Computed values

Q: What does hybrid DFT (HSE06) give for hexachlorobenzene (C6Cl6)?
A: The theoretical Eg is 4.5 eV.

Q: What does hybrid DFT (HSE06) give for Sr2Pa2O7 (space group No. 4)?
A: The theoretical Eg is 4.4 eV.

Measurements on CuGeO3 (orthorhombic chain germanate, Pmma) find a band gap of 3.5 eV (optical absorption).
Task: estimate the r²SCAN+U+rVV10 result for CuGeO3 (space group P-62m).
Answer: theoretical Eg 2.6 eV

Q: What does hybrid DFT (HSE06) give for Mg2P2Se6 (space group R-3)?
A: The theoretical Eg is 3.1 eV.